Calculated properties

[r2SCAN] anatase hafnium oxide, (001) facet, film thickness 5.3 Å: EA = 1.81 eV; vs lab value: HfO2 (phase not stated): electron affinity = 2.7 eV
[PBEsol] collapsed tetragonal Ca122, (101) facet, film thickness 3.7 Å (remark: doubtful): EA = 4.51 eV
[PBEsol] Cd₂P₃I in C2/c, No. 15, (001) facet, film thickness 7.4 Å: EA = 4.54 eV
[PBE] ZrSiC₂ in R3m, No. 160, (112̄0) facet, film thickness 9.9 Å: EA = 2.48 eV
[PBE0+D3(BJ)-ATM] Ga4TeSeS2, sheet (remark: doubtful): EA = 3.28 eV
[HSE06@PBE] In2SeS in P-3m1, sheet, 2 layers: EA = 4.57 eV
[HSE06] Sb₂O₂BrI in P4mm, No. 99, sheet, 2 monolayers (remark: doubtful): EA = 5.21 eV
[PBE] cooperite (platinum(II) sulfide), (101) facet, film thickness 15.3 Å: EA = 5.06 eV
[PBEsol] gallium phosphate in I4̄, No. 82, (100) facet, film thickness 7.4 Å: EA = 5.40 eV
[r2SCAN] vacancy-ordered double perovskite rubidium hexachlorotellurate in Fm3̄m, No. 225, (111) facet, film thickness 6.1 Å: EA = 3.38 eV
[PBEsol] Bi₄Sb₂Te₉, Bi_Sb⁰ defect in a sheet, 30 atoms per supercell: EA = 4.38 eV
[PBEsol+SOC] alpha-quartz germanium dioxide, (0001) facet, film thickness 5.7 Å: EA = 6.05 eV
[HSE06@PBE] InAl₂N₃, (11-20) film, around 10 Å in thickness, indices relative to the ordered structure's axes: EA = 3.87 eV
[PBE] ordered Si₀.₅Ge₀.₅O₂ in P2₁, No. 4, (100) facet, film thickness 13.2 Å: EA = 5.60 eV
[PBEsol] orthorhombic NaTaO3 in Pnma, (001) surface, 5.5 Å film: EA = 2.61 eV
[PBE+D3] vacancy-ordered double perovskite cesium hexabromostannate, (111) facet, film thickness 6.2 Å: EA = 4.41 eV
[rSCAN] ordered Al₀.₅Ga₀.₅As in Cm, No. 8, (010) facet, film thickness 7.9 Å: EA = 3.80 eV
[HSE06@PBE] 1T-tin disulfide, sheet, 4 monolayers: EA = 4.98 eV; vs lab value: SnS2 (P-3m1): electron affinity = 4.16 eV (single crystal, 300 K, slight surface contamination, possible band bending, XPS and IPES)
[LDA] lithium aluminum hydride in P4̄3m, No. 215, (110) facet, film thickness 5.7 Å: EA = 2.82 eV
[PBEsol] ZrTiO4 in C2/m, (100) surface, 12.1 Å film: EA = 4.30 eV
[LDA] GaAlNP in P3m1, (11-20) surface, 5.2 Å film: EA = 4.45 eV
[PBE] Al₂GaSe₂S, sheet: EA = 3.81 eV
[PW91] WSeTe, sheet (remark: doubtful): EA = 4.03 eV
[r2SCAN] anatase-type tin dioxide, (100) facet, film thickness 6.0 Å: EA = 4.97 eV; vs lab value: SnO2 (P42/mnm): electron affinity = 4.8 eV
[PBE+D3(BJ)] cadmium chloride in R3̄m, No. 166, sheet, 3 monolayers: EA = 4.27 eV
[r2SCAN+rVV10] metacinnabar (mercury sulfide), (110) facet, film thickness 16.7 Å: EA = 5.26 eV
[HSE06@PBE] silicon in C2/m, No. 12, (001) facet, slab thickness 11.0 Å, H-passivated: EA = 3.61 eV
[PBE] InGaPSb in P3m1, No. 156, (112̄0) facet, film thickness 8.5 Å: EA = 3.92 eV
[r2SCAN] LuInO₃ in R3̄, No. 148, (0001) facet, film thickness 9.8 Å: EA = 1.31 eV
[PBE] Cu2GeSe3 in Cc, (010) surface, 11.9 Å film: EA = 4.68 eV
[r2SCANh] thallium metavanadate in Pbcm, No. 57, (010) facet, film thickness 5.5 Å: EA = 3.72 eV
[WC] zinc blende ZnS in F4̄3m, No. 216, (110) facet, film thickness 9.5 Å: EA = 3.72 eV; vs lab value: electron affinity = 3.8 eV ((110) face, photoemission ionisation energy minus band gap)